Mn2Pd3Ag3 [I4mm], +0.75% uniaxial strain along [001] by DFT (PBE) => density of states within about 0.2 eV of the Fermi level 0.341 states/eV per atom, spin polarisation near the Fermi level -7.94 %, largest spin moment on one atom 4.016 μB, energy relative to the unstrained cell 0.160 meV/atom, uniaxial stress, positive in tension 0.646 GPa
Sr2NbTiO6 [P4/mmm] by LAK => density of states within about 0.2 eV of the Fermi level 0.188 states/eV per atom
gallium nitride by GW (G₀W₀@PBEsol) => calculated band gap 2.77 eV [observed: band gap 3.45 eV (298 K, direct)]
GaHF2 [P4/mmm], on the lattice of ScHF2 by MS2 => calculated smallest direct gap 0.419 eV
MoVC2 [R-3m] by SCAN => formation energy -0.20 eV/atom
L21 Ni2CuSn, +1.2% uniaxial strain along [111] by WC => density of states within about 0.2 eV of the Fermi level 0.571 states/eV per atom, mean Fermi velocity 5.963 10⁵ m/s
fcc cobalt by r2SCAN meta-GGA => bulk modulus 213 GPa [observed: bulk modulus 182 GPa (300 K)]
ordered Al0.75In0.25As [P-43m] by DFT-LDA => lowest optical phonon at the zone centre (negative if imaginary) 69.13 cm⁻¹
CaHfCd4Sb4 [P2/m] by DFT (PBE) (remark: doubtful) => density of states within about 0.2 eV of the Fermi level 0.322 states/eV per atom
GeSiO4 [C2], +1.6% biaxial strain in the (001) plane by DFT (PBEsol) => longest distance from Ge to its first shell of neighbours 1.744 Å, strain normal to the (001) plane -0.226 %
La2CuS4 [I4/mmm] by SevenNet-0 (machine-learned potential) => lowest optical phonon at the zone centre (negative if imaginary) -78.81 cm⁻¹
TaGe [I41md] by DFT (PBE) => volume 18.3 Å³/atom
Ba3SnTi2O9 [Cmmm] by rigid-ion Morse (force field) (remark: without LO-TO splitting) => highest zone-center phonon 696 cm-1
SnGe5Si10 [P1], -1.2% uniaxial strain along [010] by DFT (PBEsol) (remark: doubtful: the gap is so narrow that the bands may be inverted) => hole mass (harmonic mean over directions) 0.169 m_e
Li2TaNbO6 [R3], +1% biaxial strain in the (0001) plane by DFT (PBEsol) => strain normal to the (0001) plane -0.589 %
ordered AlSe0.5S0.5 [R3m], R3m order with 0% unlike pairs by r2SCAN+D3(BJ) => calculated band gap 1.59 eV